{"formula": "WHfO4", "sg": "Cmmm", "case": "+1.2% biaxial strain in the (001) plane", "xc": "PBE", "a [Å]": 6.906, "unit-cell edge length b [Å]": 7.082, "unit-cell edge length c [Å]": 3.025, "density ρ [g/cm3]": 9.571, "mean nearest-neighbor separation [Å]": 2.054, "shortest bond length from W to its first coordination sphere [Å]": 2.032}
{"formula": "w-AlN", "case": "uniaxial strain ε = -1.6% along [0001]", "lab value": "unstrained AlN (hexagonal, P63mc): band gap = 6.0 eV", "xc": "r2SCAN", "calculated minimum direct energy gap [eV]": 4.911}
{"formula": "NaCl-type SnSe", "xc": "LDA", "remark": "without LO-TO splitting", "top zone-centre optical mode [1/cm]": 53}
{"formula": "AuIn", "sg": "Fm-3m", "lab value": "AuIn (phase not stated): formation enthalpy = -10.8 kcal/mol (298.15 K)", "xc": "PBEsol", "E_f [eV/atom]": -0.16}
{"formula": "ZrO2", "sg": "P4_2/nmc", "case": "external pressure of 3 GPa", "lab value": "ZrO2 (tetragonal, P42/nmc) at ambient pressure: highest zone-centre phonon = 648 cm⁻¹ (powder, Raman spectroscopy)", "xc": "PBEsol", "remark": "without LO-TO splitting", "top zone-centre optical mode [1/cm]": 655}
{"formula": "Zn7CdS8", "sg": "P3m1", "xc": "HSE06@PBE", "calculated minimum direct energy gap [eV]": 2.972}
{"formula": "PbZnS2", "sg": "Cm", "xc": "PBEsol", "calculated minimum direct energy gap [eV]": 1.493}
{"formula": "TiReS4", "sg": "P-6m2", "xc": "LDA", "E_f [eV/atom]": -0.92}